copper chromate (CuCrO₄) (No. 63)
functional: r2SCAN+U+rVV10
magnetic moment: 0.0 μB/atom

V₂GdO₄ (No. 141)
functional: r2SCAN
density: 6.71 g/cm³
energy above competing phases: 49 meV/atom
cohesive energy: 6.45 eV/atom

NbCs₃Cl₈ (No. 186)
functional: r2SCAN+rVV10
calculated band gap: 1.2 eV

Mg2Si (Fm-3m)
functional: DD-RSH-CAM
calculated band gap by DD-RSH-CAM: 0.54 eV
experiment: band gap = 0.77 eV (extrapolated to 0 K)

Sc6FeAs2 (P-62m)
functional: r2SCAN
largest atomic moment: 2.25 μB
magnetisation: 0.04 T
size of the spin polarisation at Fermi level: 38 %
lead of parallel spins over the best other order: 9 meV per magnetic atom

Al₁₀MgO₁₆(112̄0) surface (No. 160)
functional: r2SCAN+rVV10
surface energy: 2.2 J/m2

arsenic monoselenide (As₄Se₄) (No. 14), (010)-oriented surface
functional: r2SCAN+rVV10
surface energy: 0.2 J/m2

SnAg₂K₂Se₄ (No. 13)
functional: G₀W₀@r2SCAN, before the exciton
calculated band gap by G0W0, before the exciton: 2.13 eV